orthorhombic Mg3Ga4O9 (Cmm2, orthorhombic) by HSE → atomic volume 12.0 A^3/atom
trigonal LaRhI (P-3m1, trigonal) by r²SCAN → calculated density 6.25 g/cc, energy relative to the most stable decomposition products -25 meV per atom, cohesive energy 4.78 eV/atom
Mg5Al2Te8 (I-4m2) by HSE → atomic volume 33.2 A^3/atom
orthorhombic Fe2CoSn3 (Cmmm, orthorhombic) by r²SCAN → maximum on-site magnetic moment 2.69 Bohr magnetons, saturation magnetization 0.71 T, absolute value of the spin polarization at EF 29 %, magnetic energy difference ΔE = E_other − EFM (lowest-energy other order) 8 meV per magnetic atom
cubic HfMoTc2 (Fm-3m, cubic) by r²SCAN → computed E_gap 0.00 eV
Th3P4-type Nd3Te4 by r2SCAN, quasi-harmonic to first order → average linear CTE at room temperature (r2SCAN) 22.6 ppm/K, thermodynamic Gruneisen parameter γth at room temperature from the r2SCAN meta-GGA 2.782, constant-volume thermal pressure coefficient at room temperature from the r2SCAN functional 3.68 MPa/K
rhombohedral LiCa4In3 (R-3m, rhombohedral) by r²SCAN → magnetic moment 0.00 μB/atom
orthorhombic BaNb2O6 (C2221, orthorhombic), (011) surface plane by r²SCAN → E_surf 0.95 J/m2
Cu2ZnSiS4 (Pc) by Boltzmann equation in r2SCAN → ratio of coherence conductivity κc to total lattice thermal conductivity κL at room temperature (BTE with the r2SCAN functional) 2.00 %, max/min LTC anisotropy at room temperature (DFT-r2SCAN + BTE) 1.17, smallest eigenvalue of the κL tensor at room temperature (r2SCAN-BTE) 5.77 W/m·K, average phonon linewidth-to-frequency ratio at room temperature from the Boltzmann transport equation with r2SCAN 2.60 %, mean phonon thermal conductivity at room temperature calculated with the r2SCAN functional 6.1 W/m·K
wolframite-type MgMoO4 (P2/c, monoclinic), temperature: 300, grain: 20 by Boltzmann equation in PBEsol → isotropic average of κph at room temperature from the Peierls-Boltzmann equation at the PBEsol level 6.12 W/m·K, lattice thermal conductivity along the least conductive direction at room temperature (BTE, PBEsol) 3.99 W/m·K, max/min anisotropy ratio of κ_lat at room temperature from Boltzmann transport calculations using the PBEsol functional 2.18, mean frequency-normalised phonon broadening at room temperature from Boltzmann transport with the PBEsol functional 2.10 %, ratio of off-diagonal to total phonon thermal conductivity at room temperature in a PBEsol BTE calculation 7.00 %, mean phonon thermal conductivity κph at room temperature and 20 nm grain size from the Boltzmann transport equation with PBEsol force constants 3.47 W/m·K
hexagonal Zn2Zr3O8 (P63mc, hexagonal) by r2SCANh, of the electrons alone, at long wavelengths → birefringence Δn 0.255, refractive index n 2.021
defect chalcopyrite CdGa2Se4 by Boltzmann equation in r2SCAN → ratio of coherence conductivity κc to total lattice thermal conductivity κL at room temperature (BTE with the r2SCAN functional) 1.06 %, max/min LTC anisotropy at room temperature (DFT-r2SCAN + BTE) 1.15, smallest eigenvalue of the κL tensor at room temperature (r2SCAN-BTE) 4.65 W/m·K, average phonon linewidth-to-frequency ratio at room temperature from the Boltzmann transport equation with r2SCAN 0.98 %, mean phonon thermal conductivity at room temperature calculated with the r2SCAN functional 4.88 W/m·K
monoclinic Zr2CuSi2 (C2/m, monoclinic), (112) surface plane by r²SCAN → electron work function 4.30 eV
orthorhombic Hg2ZnSe3 (Imm2, orthorhombic) by r²SCAN → calculated density 7.20 g/cc, energy relative to the most stable decomposition products 14 meV per atom, cohesive energy 2.11 eV/atom, D(EF) 0.00 per eV per atom
monoclinic Li5TaO5 (C2/m, monoclinic) by BSE on r2SCAN → O K-edge linear dichroism 2.89 Mb, Bethe-Salpeter exciton binding energy Eb of the first O 1s absorption peak 1.9 eV
monoclinic CuPO4 (C2/c, monoclinic) by r2SCAN+U → shear elastic modulus 27 GPa, Young modulus 66 GPa
Zn4Se3S (R3m) by r2SCAN+rVV10 → r2SCAN-BTE phonon thermal conductivity at room temperature, maximised over all directions 16.94 W/m·K
orthorhombic Sc2Ni2Cu (Immm, orthorhombic) by r2SCAN+rVV10 → bulk modulus B0 125 GPa
fergusonite GdNbO4 by HSE → computed Eg^dir 5.37 eV, computed energy gap including spin-orbit interaction 5.24 eV [measured: optical gap = 4.93 eV (from a fit that allows for excitons, at an unstated temperature, by diffuse reflectance, on a powder), band gap = 4.93 eV (monoclinic fergusonite, powder, UV-vis diffuse reflectance)]
cubic Ca6TiO8 (Fm-3m, cubic), (210) surface plane by r²SCAN → E_surf 1.22 J/m2
hexagonal CdP2 (P63/mmc, hexagonal) by optB86b-vdW → magnetic moment 0.00 μB/atom
monoclinic Fe5B2 (C2/c, monoclinic), (201) surface plane by r²SCAN → electron work function 4.62 eV
monoclinic Ag2MgSnSe2S2 (C2, monoclinic) by r2SCAN+rVV10 → atomic volume 25.1 A^3/atom
orthorhombic Zr2Pd2Au (Cmcm, orthorhombic) by r²SCAN → magnetic moment 0.00 μB/atom